Computed values

Crystal; Symmetry; System; observed; Functional; Remark; Volume [Å³ per atom]
hexagonal close-packed iridium; -; +2% biaxial strain parallel to (0001); unstrained Ir (Fm-3m): volume = 14.15 Å³/atom (diffraction); LDA; -; 14.2
BaNi2As2; C2/m, no. 12; -1.2% biaxial strain parallel to (001); -; PET-OMAD-S (machine-learned potential); -; 19.1
SrMg2; P6_3/mmc, no. 194; -; volume = 31.40 Å³/atom (diffraction); MACE-MPA-0 (machine-learned potential); -; 31.5
CSi3; P-4m2, no. 115; -; -; r²SCAN; -; 14.7
MoSeTe; Pm, no. 6; +1.5% strain applied along the [001] axis; -; rev-vdW-DF2; -; 23.3
cryolite-type Na3ScCl6; -; -0.8% biaxial strain parallel to (001); -; PBE; -; 24.4
spinel cadmium indate; -; +2.25% biaxial strain parallel to (110); unstrained CdIn2O4 (Fd-3m): volume = 13.75 Å³/atom (diffraction); PET-OMat-S (machine-learned potential); -; 14.9
W2Se3S; Cm; +1.5% biaxial strain in the (100) plane; -; optB88-vdW; -; 21.1
silver (Ag); I4/mmm, no. 139; -; Ag (Fm-3m): volume = 16.87 Å³/atom (diffraction); r²SCAN; -; 17.4
Ti6VSiC4; P-6m2; +2% biaxial strain in the (10-10) plane; -; SevenNet-l3i5 (machine-learned potential); -; 12.6
TiNi2Al; Fm-3m; -; -; PBEsol; -; 12.4
Zn5STe4; R3m, no. 160; -; -; PBEsol; -; 26.2
AlBNAs; R3m, no. 160; -; -; PET-MAD-S 1.6 (machine-learned potential); -; 12.8
InGa2Al2P5; R3m, no. 160; -3% biaxial strain parallel to (11-20); -; GFN1-xTB (tight binding); -; 21.8
Ta4NbV3C4; Pm, no. 6; -; -; PBEsol; -; 12.6
Ag2CoAl; Fm-3m, no. 225; -; -; EAM (force field); -; 15.8
Hg2SeTe; P3m1, no. 156; -; -; Stillinger-Weber (force field); -; 30.8
La2YAlO6; P4/mmm, no. 123; -; -; PET-OMat-S (machine-learned potential); -; 13.6
ZrPb4Ge5; I-4, no. 82; -; -; LAK; -; 33.9
KNaNiF4; I4mm, no. 107; -1% strain applied along the [110] axis; -; PET-OMat-S+D3(BJ) (machine-learned potential); -; 14.1
A-type lutetia; -; -; Lu2O3 (I213): volume = 14.02 Å³/atom (diffraction); PBEsol; -; 13.0
NbW3Se6Te2; Pm, no. 6; +1.6% strain applied along the [010] axis; -; PBE+D3(BJ); -; 21.5
CdZnSe2; P3m1, no. 156; -; -; PBEsol; -; 25.2
ZnB4Sn; Pmmm, no. 47; P = 4 GPa; -; PET-MAD-S 1.6 (machine-learned potential); doubtful: it relaxed to a cell whose proportions differ from the given one's by over 8%; 10.6
SrF2; Pnma; -; SrF2 (Fm-3m): volume = 15.54 Å³/atom (diffraction); SevenNet-0 (machine-learned potential); -; 15.4
GdV2Ge2; I4/mmm; -; -; PET-OMat-S (machine-learned potential); -; 17.7
MnCu5; P2/m, no. 10; +2.25% strain applied along the [001] axis; -; MACE-MPA-0 (machine-learned potential); -; 12.6
InGa2AlS6; R3, no. 146; -; -; SevenNet-0 (machine-learned potential); -; 19.4
Ge7Si; Cm, no. 8; -; -; PBE+D3; -; 23.3
iron(II) selenide (FeSe); P4/nmm, no. 129; -; volume = 19.66 Å³/atom (295 K, diffraction); rev-vdW-DF2; doubtful; 18.2
YGa2; P6/mmm, no. 191; -; volume = 21.10 Å³/atom (diffraction); MACE-MPA-0 (machine-learned potential); -; 21.2
RuCo3Si8; Cmmm, no. 65; -; -; PET-OMat-S (machine-learned potential); -; 13.6